Calculations on ordered Sn<sub>0.5</sub>Ge<sub>0.5</sub>O<sub>2</sub> (space group P2<sub>1</sub>/c) with MACE-MPA-0 (machine-learned potential) yield a bulk modulus of 220 GPa.
Calculations on a (11-20) slab of CuMnSe<sub>2</sub> (space group R-3m) (3.7 Å thick layer) with PBE yield a mean distance to the nearest neighbour of 2.326 Å, a distance between the film's outermost nuclei of 3.245 Å and a shortest distance between two atoms of 2.287 Å.
With PBEsol, we obtain for a (0 1 0) slab of orthorhombic tungsten diphosphide (22.3 Å thick layer) a surface energy of 1.71 J/m2.
With PBEsol, we obtain for a (0 0 1) slab of rutile hafnium oxide (6.4 Å thick layer) a surface energy of 1.72 J/m2.
Calculations on a (11-20) slab of ordered Na<sub>0.5</sub>Li<sub>0.5</sub>Cl (space group R-3m) (7.5 Å thick layer) with PBEsol yield a surface energy of 0.30 J/m2.
Calculations on a (0 1 0) slab of TiTaNbC<sub>3</sub> (space group Imm2) (4.4 Å thick layer) with PBE yield a surface energy of 1.74 J/m2.
Calculations on WMoS<sub>2</sub>Se<sub>2</sub> (space group Pm) with PET-OMat-S+D3(BJ) (machine-learned potential) yield a volume of 18.6 Å³/atom.
Calculations on a (11-20) slab of ordered InAs<sub>0.5</sub>Sb<sub>0.5</sub> (space group P3m1) (4.4 Å thick layer) with RPBE (remark: doubtful: it includes the strain energy of another functional's geometry) yield a surface energy of 0.19 J/m2.
With HSE06, we obtain for a (0 0 1) slab of Cd<sub>3</sub>SSe<sub>2</sub> (space group Immm) (11.8 Å thick layer) a calculated band gap of 0.55 eV.
Calculations on a neutral vacant N site (Va<sub>N</sub>) (next to 3 Ga and 1 In) in ordered In<sub>0.5</sub>Ga<sub>0.5</sub>N (space group P3m1) (36-atom supercell, referenced to the pure elements) with PET-MAD-S 1.6 (machine-learned potential) yield a defect formation energy of 2.09 eV.
Calculations on a (1 0 0) slab of Ag<sub>2</sub>Se (silver selenide) (space group P2<sub>1</sub>2<sub>1</sub>2<sub>1</sub>) (9.0 Å thick layer) with HSEsol yield an electron affinity of 4.19 eV.
With PW91, we obtain for the (001) surface of TaW2 (space group Fmmm) (13.5 Å film) (remark: doubtful: it includes the strain energy of another functional's geometry) a surface energy of 3.07 J/m2.
With PBE, we obtain for In replacing Mg (In<sub>Mg</sub>) (site 1 of 4) in Mg<sub>6</sub>CuSn (space group Amm2) (8.33% In-doped) a density of states within about 0.4 eV of the Fermi level of 0.392 states/eV per atom.
With r²SCAN+SOC, we obtain for Si replacing C (Si<sub>C</sub>) in Zr<sub>2</sub>CN (space group R-3m) (1/8 substitution) a density of states within about 0.4 eV of the Fermi level of 0.274 states/eV per atom.
Calculations on Ga substituting for Pt (next to 1 Ge, 2 Ir, 2 Pt and 5 Si) in IrPt3GeSi3 (space group Pm) (8.33% Ga) with LAK yield a density of states within about 0.4 eV of the Fermi level of 0.249 states/eV per atom.
Calculations on a (11-20) slab of MoIr (space group P-6m2) (6.8 Å thick layer) with LDA yield a density of states within about 0.2 eV of the Fermi level of 1.131 states/eV per atom.
Calculations on a slab cut parallel to the (110) plane of HfNiSi (thickness: approx. 10 Å, indexing: ordered cell, substitution: Pd for outermost Hf) with PBE yield a density of states within about 0.2 eV of the Fermi level of 0.721 states/eV per atom.
Calculations on ordered W<sub>0.5</sub>Mo<sub>0.5</sub>Se<sub>2</sub> (space group Cm) with HSE06 yield a calculated band gap of 1.45 eV. Measurements on W0.5Mo0.5Se2 (monolayer, P63/mmc) find an optical gap of 1.63 eV (monolayer, 12 K, photoluminescence).
With PBE, we obtain for a (11-20) slab of InGaNAs (space group P3m1) (3.5 Å thick layer) an electron affinity of 3.80 eV.
Calculations on ordered ZrGa<sub>0.25</sub>Al<sub>0.75</sub> (space group Pmmm) with PBEsol yield a density of states within about 0.4 eV of the Fermi level of 0.717 states/eV per atom.
Calculations on the (001) surface of Ru2Al3 (space group I4/mmm) (7.1 Å film) with optB86b-vdW yield a work function of 3.48 eV.
Calculations on Cd2SSe (space group Pmn21) with r2SCAN yield a volume of 27.1 Å³/atom.
Calculations on a (0 1 0) slab of TiW (space group Cmmm) (6.8 Å thick layer) with PBE yield a work function of 4.67 eV.
With optB88-vdW, we obtain for a (1 0 0) slab of CoNiSi<sub>4</sub> (space group C2/m) (12.4 Å thick layer) a calculated band gap of 0.00 eV.
Calculations on a (1 0 0) slab of WAlBi (space group I4mm) (5.3 Å thick layer) with WC yield a work function of 3.91 eV.
With rev-vdW-DF2, we obtain for a 2D sheet of PtZnO<sub>2</sub> (space group P4/nmm) (3-layer stack) (remark: doubtful: the result may have an error that comes from the set-up or the analysis) a mean electron mass of 0.17 m_e.
With PBEsol, we obtain for a (0 1 0) slab of ordered GeS<sub>0.5</sub>Te<sub>0.5</sub> (space group Cm) (6.0 Å thick layer) a mean distance to the nearest neighbour of 2.485 Å, a distance between the film's outermost nuclei of 4.141 Å and a shortest distance between two atoms of 2.227 Å.
With HSEsol, we obtain for Br replacing Te (Br<sub>Te</sub>) in a sheet of Sb<sub>2</sub>Se<sub>2</sub>Te (at an equibiaxial in-plane strain of +1.5%, 1 of every 7 replaced) a calculated widest gap near the Fermi level of 0.710 eV, a calculated gap between filled and empty levels of 0.000 eV, a net spin moment of the cell of 1 μB and a largest spin moment on one atom of 0.030 μB.
With PET-OMat-S (machine-learned potential), we obtain for ordered Ga<sub>0.8</sub>Al<sub>0.2</sub>Bi (space group Imm2) an energy of formation of 0.06 eV/atom.
With PBEsol, we obtain for Mn replacing Zn (Mn<sub>Zn</sub>) (site 3 of 3) in ordered Mg<sub>0.4</sub>Zn<sub>0.6</sub>O (space group R3m) (11.1% Mn-doped) a lattice constant a of 3.235 Å, a lattice constant c of 39.49 Å, a mean distance from the doped site to its 4 nearest neighbours of 2.015 Å and a change in volume per atom of 0.541 %.
With PBEsol, we obtain for Mn<sub>3</sub>Sn (space group P6<sub>3</sub>/mmc) a volume of 13.2 Å³/atom.
With PBEsol+D3(BJ), we obtain for C replacing N (C<sub>N</sub>) in wurtzite boron nitride (1/18 substitution) (remark: doubtful: it includes the strain energy of another functional's geometry) a substitution energy of 5.27 eV.